First-principles data

triclinic C14H12N2S4 (P-1), 2 GPa; HSE06+D3; calculated E_g^dir 1.687 eV; harmonic mean of the directional hole effective masses 3.653 m₀
monoclinic C13H6Cl2N3O2 (P21/c); HSE06+D3; calculated E_g^dir 1.185 eV
hexagonal Ga5AlN5As (P-6m2); r2SCAN+D3(BJ) (remark: doubtful: the gap is so narrow that the bands may be crossed or inverted); calculated E_g^dir 0.264 eV
orthorhombic BaSeI (Immm), constrained to the BaSeBr lattice; HSE06 hybrid DFT; calculated E_g^dir 2.916 eV
C18H4F4N4S4 (P-1), at 1.5 GPa; HISS; calculated E_g^dir 2.492 eV; harmonic mean of the directional hole effective masses 1.500 m₀
Al3GaO4 (C2), +2% biaxial strain in the (001) plane, other dimensions held; HSE12; calculated E_g^dir 4.082 eV; median energy of optical transitions 8.451 eV
Sr3GeO (Pnma), +1.5% biaxial strain in the (001) plane; r2SCAN-L; calculated E_g^dir 0.622 eV
monoclinic Nb2CaS6 (C2/m), uniaxially strained by -3% along [100], zero transverse strain; HSE06 hybrid DFT; calculated E_g^dir 1.784 eV; E_strained − E_unstrained 5.963 meV per atom; applied uniaxial stress (σ > 0 for tension) -2.357 GPa
trigonal SnLi2Br6 (P-31m); HSE06+D3(BJ); calculated E_g^dir 2.721 eV; harmonic mean of the directional hole effective masses 0.963 m₀
Sn2Se3 (C2/c), on the lattice of Pb2Se3; optB88-vdW (remark: doubtful: the gap is so narrow that the bands may be crossed or inverted); calculated E_g^dir 0.222 eV
Pb4Sn2S3Se3 (Cm), -0.5% biaxial strain in the (100) plane; r2SCANh+SOC; calculated E_g^dir 0.490 eV
C4Cl3CoO4Ge (R3); r2SCAN+D3(BJ); calculated E_g^dir 3.351 eV
NaScTe2 (R-3m); PBEsol+U; calculated E_g^dir 1.153 eV
Na3CaYTe4 (P-43m); GW (G0W0 from PBEsol); calculated E_g^dir 3.787 eV
orthorhombic Sr3SiO (Imma), (100) in-plane biaxial strain of +1%; GLLB-SC; calculated E_g^dir 1.027 eV; vs measured: unstrained Sr3SiO (Pnma): band gap 0.84 eV (powder, diffuse reflectance)
trigonal CoInMgCl6 (P312); HSE12s; calculated E_g^dir 1.887 eV
In5Ga3Te4Se4 (P3m1), -1.5% biaxial strain in the (0001) plane; DFT-LDA (remark: doubtful: the gap is so narrow that the bands may be crossed or inverted); calculated E_g^dir 0.123 eV
monoclinic NbTaLa2O8 (C2), (100) in-plane biaxial strain of -1.6%; HSE06 hybrid DFT; calculated E_g^dir 5.535 eV
orthorhombic NbCs3O4 (Imm2), (001) in-plane biaxial strain of -1.5%; vdW-DF3-opt2; calculated E_g^dir 3.247 eV
tetragonal ZnPb4S5 (I4); B1WC; calculated E_g^dir 1.973 eV
orthorhombic B4PAsSb2 (Amm2); DFT-LDA; calculated E_g^dir 0.848 eV
Ag2In2Te3Se (Pc); HSE06 hybrid DFT; calculated E_g^dir 1.120 eV
tetragonal CdCu2O4 (I41/a); HSEsol; calculated E_g^dir 1.607 eV
ilmenite-type VCuO3 (R-3); BLYP; calculated E_g^dir 0.778 eV
triclinic Mg4SiGe3P2As6 (P1); GLLB-SC; calculated E_g^dir 2.192 eV
monoclinic Al4N3P (Cm); GGA-PBEsol; calculated E_g^dir 0.333 eV
rhombohedral KN3 (R-3m); HSEsol; calculated E_g^dir 5.772 eV; harmonic mean of the directional hole effective masses 2.121 m₀
zinc-blende GaN (F-43m); HSE06 hybrid DFT; calculated E_g^dir 3.047 eV; vs measured: band gap 3.3 eV (cubic)
orthorhombic Bi2GeO5 (Cmc21), biaxially strained by +2% in the (100) plane, cell otherwise fixed; vdW-DF2; calculated E_g^dir 2.509 eV; vs measured: Bi2GeO5 (orthorhombic, Cmc21): optical gap 3.35 eV (powder, nanostructure, from absorption edge near 370 nm, nanosheet microflowers, UV-vis diffuse reflectance)
C4H8N2O4 (C2/m), +1.2% shear strain between [100] and [010]; DD-RSH-CAM; calculated E_g^dir 7.262 eV
tetragonal In4AsPSb2 (I-4), +1.5% shear deformation between [001] and [110]; HSE06 hybrid DFT; calculated E_g^dir 0.458 eV; E_strained − E_unstrained 0.829 meV per atom; shear stress τ 0.562 GPa
XeC2O4F2 (C2/m), at 0.5 GPa; v2-sregTM; calculated E_g^dir 3.373 eV